YSc3C3 (space group P213) by r2SCAN+rVV10 → volume per atom 14.4 Å³/atom
Si4B4O7N4H2 (space group Pm, no. 6), start: r²SCAN by GW (G0W0@r2SCAN) → computed band gap 7.27 eV
Cu2Si2O5 (space group P1, no. 1) by r2SCAN+U+rVV10 → K0 35 GPa
TaNbSi (space group Pnma, no. 62) by DFT-r2SCAN → volume per atom 16.3 Å³/atom
L12 ScPt3, no spin by DFT-r2SCAN → volume per atom 15.7 Å³/atom; vs experiment: ScPt3 (Pm-3m): volume 15.50 Å³/atom (diffraction)
Mn4AlSb4 (space group I4/m, no. 87) by DFT-r2SCAN → mass per unit volume 6.24 g cm⁻³, energy relative to competing phases 112 meV atom⁻¹, cohesion energy 3.10 eV atom⁻¹, density of states at the Fermi level 0.27 per eV per atom
Ba11Ir4O24 (space group I41/a, no. 88) by r2SCAN, with faces that a learned potential relaxed and DFT didn't → formation energy of a 5 nm nanoparticle from MLIP-relaxed slabs (no DFT relaxation) -2.057 eV atom⁻¹
SrLaAlO4 (space group Cmcm, no. 63) by DFT-r2SCAN → mass per unit volume 5.94 g cm⁻³, energy relative to competing phases 8 meV atom⁻¹, cohesion energy 6.40 eV atom⁻¹; vs experiment: SrLaAlO4 (tetragonal, I4/mmm): density 5.93 g/cm³
AcNbO4 (space group I41/a, no. 88) by DFT-r2SCAN → mass per unit volume 6.94 g cm⁻³, energy relative to competing phases -104 meV atom⁻¹, cohesion energy 6.96 eV atom⁻¹
La7AcZr6N14 (space group R-3, no. 148) by DFT-r2SCAN → K0 170 GPa
ZnTa2O6 (space group R3, no. 146) by DFT-PBEsol → computed band gap 3.30 eV; vs experiment: ZnTa2O6 (Pbcn): band gap 4.36 eV
Ga8BiAs7 (space group F-43m, no. 216) by DFT-r2SCAN → volume per atom 23.8 Å³/atom
MgInGaS4(111) surface (space group P4122, no. 91) by r2SCAN+rVV10 → surface formation energy 0.71 J/m2
Ni6OsZn (space group Fm-3m), (111) surface by DFT-r2SCAN → surface formation energy 2.14 J/m2
Co4Al5Si (space group P3m1, no. 156) by DFT-r2SCAN → shear modulus 96 GPa, E-modulus 239 GPa
Pt3PbSb2 (space group Cmcm), (010) surface by DFT-r2SCAN → electron work function 4.67 eV
GaAl3O6 (space group Cm) by DFT-HSE06 → computed band gap 4.78 eV; vs experiment: GaAl3O6 (alloy, R-3c): band gap 7.88 eV (film, XPS energy-loss onset)
Al2Si34C35O (space group Amm2, no. 38) by DFT-r2SCAN → K0 223 GPa
Sn2SbTe(0001) surface (space group R-3m, no. 166) by RPBE → CO adsorption energy (RPBE) -0.01 eV, COOH adsorption energy (RPBE) 0.78 eV, ΔE_CO* − ΔE_COOH* calculated with RPBE -0.79 eV
Na3TaS4(101) surface (space group P-421c, no. 114) by DFT-r2SCAN → ionization potential 4.97 eV
K4Nb9O16 (space group Fmm2, no. 42) by DFT-r2SCAN → net spin moment 0.00 μB per atom
SiBCP (space group Pmn21, no. 31) by r2SCAN+rVV10 → volume per atom 11.0 Å³/atom
Sr4Au7 (space group P2/m) by r2SCAN+rVV10 → volume per atom 25.8 Å³/atom
La6Ti5TcSb5AsO36 (space group C2) by DFT-r2SCAN → shear modulus 57 GPa, E-modulus 151 GPa
Nb5NiGe3 (space group P63/mcm) by DFT-r2SCAN → shear modulus 109 GPa, E-modulus 275 GPa
InTi15O32 (space group Amm2) by r2SCAN+U → ΔEf -3.16 eV atom⁻¹
Zn2SiO4-II by DFT-HSE06 → ΔEf -2.15 eV atom⁻¹; vs experiment: Zn2SiO4 (R-3): formation enthalpy -1636.7 kJ/mol (298 K)
AgCu2O4(11-1) surface (space group P21, no. 4) by DFT-r2SCAN → surface formation energy 0.91 J/m2
Ti2VMo2Rh3C4 (space group P63/mmc, no. 194) by DFT-r2SCAN → mass per unit volume 8.40 g cm⁻³, energy relative to competing phases 112 meV atom⁻¹, cohesion energy 6.47 eV atom⁻¹, density of states at the Fermi level 0.55 per eV per atom
WSi2P4 (space group P63/mmc) by DFT-r2SCAN → mass per unit volume 4.51 g cm⁻³, energy relative to competing phases -20 meV atom⁻¹, cohesion energy 4.72 eV atom⁻¹
Zr5N6 (space group C2/m) by DFT-r2SCAN → ΔEf -1.85 eV atom⁻¹
Mn2Ni3Si(11-22) surface (space group P63/mmc, no. 194) by DFT-r2SCAN → electron work function 4.42 eV